Calculated properties

Compound & Space group & Case & Method & Remark & Cell volume per atom [Å3/atom] & experimental value \\
\hline
tetragonal ZrSiS & P4/nmm, #129 & - & WC & - & 16.6 & volume = 16.95 Å³/atom (diffraction) \\
SnGe12Pb3 & Pm & - & PET-OMat-S (machine-learned potential) & - & 28.1 & - \\
monoclinic Cu3AgCd2Si2S8 & C2, #5 & - & PET-OMAD-S (machine-learned potential) & - & 19.3 & - \\
Ti3C2O & C2/m & - & r2SCAN meta-GGA & - & 10.0 & - \\
β-TiIr & Pm-3m, #221 & - & SevenNet-0 (machine-learned potential) & - & 15.2 & TiIr (P4/mmm): volume = 15.21 Å³/atom (diffraction) \\
tetragonal Ni2CuSn & P4/mmm, #123 & - & SCAN+rVV10 & - & 12.7 & Ni2CuSn (Fm-3m): volume = 13.05 Å³/atom (diffraction) \\
CaZn3O4 & P1 & P1 order with 42% unlike pairs & SevenNet-l3i5 (machine-learned potential) & - & 13.7 & - \\
rhombohedral Ba4O3 & R-3m, #166 & at 4 GPa & r2SCAN meta-GGA & - & 24.2 & - \\
Ga4Al4Se7S & P3m1 & +3% biaxial strain in the (0001) plane & r2SCAN+D3(BJ) & - & 25.4 & - \\
mu-Nb7Ni6 & - & +1% uniaxial strain along [1-100] & DFT (PBEsol) & - & 14.1 & - \\
orthorhombic Fe5Ir & Amm2, #38 & - & PET-OMat-S (machine-learned potential) & - & 11.3 & - \\
MnAl6Pb2 & P-62m & - & MACE-MPA-0 (machine-learned potential) & doubtful: it relaxed to a cell whose proportions differ from the given one's by over 8% & 19.6 & - \\
tetragonal Fe5Co3PtNi & P4mm, #99 & -1.5% uniaxial strain along [110] & MACE-MPA-0 (machine-learned potential) & doubtful: it relaxed to a cell whose proportions differ from the given one's by over 8% & 12.2 & - \\
rhombohedral Ti2V2C3 & R3m, #160 & - & WC & - & 10.5 & - \\
orthorhombic TiAl3Cu12 & Fmm2, #42 & - & PET-OMAD-S (machine-learned potential) & - & 12.1 & - \\
A15 Mo3Si & - & +1.5% biaxial strain in the (001) plane & r2SCAN meta-GGA & - & 14.9 & unstrained Mo3Si (Pm-3n): volume = 14.58 Å³/atom (diffraction) \\